Calculated properties

Compound; Symmetry; Case; expt.; Functional; Remark; Result
Ti3Ru3Ni2Al2; Amm2; (010) surface, 8.3 Å film; -; HSE06; doubtful: it includes the strain energy of another functional's geometry; surface energy σ 2.38 J m⁻²
ZrNa₂Se₃; C2/m, #12; (0 1 0) face, 12.0 Å thick film; -; r²SCAN; doubtful: it includes the strain energy of another functional's geometry; surface energy σ 0.74 J m⁻²
Al5P2As3; C2; (100) surface, 13.3 Å film; -; BEEF-vdW; -; calculated band-gap energy 0.55 eV
Ti2Co7; Fmmm; -; -; PBEsol; -; lowest q = 0 optical phonon frequency ν_opt (minus sign if imaginary) 94.89 cm-1
AgPd₂Cr; P4/mmm, #123; -; -; PBEsol; -; volume per atom 14.8 Å³/atom
stannite-type CZTSe; -; Mn incorporated on the Cu sublattice, 1 out of 8; -; LDA; doubtful: the moment doesn't fit the electron count, so bands are partly filled on this k-mesh; "M_tot per cell 4.519 Bohr magnetons; maximum site-projected spin moment 4.299 Bohr magnetons"
VKCl₆; F-43m, #216; (1 1 0) face, 13.6 Å thick film; -; HSE06; -; surface energy σ 0.02 J m⁻²
Ti6Rh7Al16; Fm-3m; Zr substituting for Ti, 1 in 6; -; rSCAN; -; density of electronic states g(E) within roughly 0.4 eV on either side of the Fermi level 0.525 states/eV per atom
indium(III) sulfide; Imm2, #44; (1 1 0) face, 11.2 Å thick film; -; MGGAC; -; conduction band minimum below the vacuum level 4.51 eV
VMo₂WSe₈; P3m1, #156; neutral W self-interstitial, 36-atom host supercell; -; rVV10; -; "density of electronic states g(E) within roughly 0.4 eV on either side of the Fermi level 0.108 states/eV per atom; M_tot per cell 0.000 Bohr magnetons; maximum site-projected spin moment 0.000 Bohr magnetons"
Pt3Al; Pm-3m; Sn substituting for Al, 1 in 8; -; PBEsol; -; energy of substitution 1.24 eV
Sr2CrTaO6; I4/m; Na substituting for Sr, 1 in 8; -; r²SCAN; not the ground state; "M_tot per cell 11 Bohr magnetons; maximum site-projected spin moment 2.332 Bohr magnetons"
Co₆HfSi₆; P6/mmm, #191; (10-11) face, 3.7 Å thick film; -; PET-OMat-S (machine-learned potential); -; surface energy σ 1.83 J m⁻²
CeKS₂; R-3m, #166; -; ordered moment = 0.32 μB (delafossite, rhombohedral, for Ce, 0.072 K, neutron powder diffraction); HSE06; -; "calculated gap between the highest occupied and lowest unoccupied levels 2.648 eV; maximum site-projected spin moment 0.979 Bohr magnetons"
FeYbGe; C2/m, #12; -; -; PBEsol+SOC; 4f moments left out; total magnetic moment per atom 0.34 μ_B/atom
ZnRh; -; (110)-oriented film, ca. 10 Å thick, outermost rhodium exchanged for nickel; -; r²SCAN; -; density of electronic states g(E) within roughly 0.2 eV on either side of the Fermi level 0.485 states/eV per atom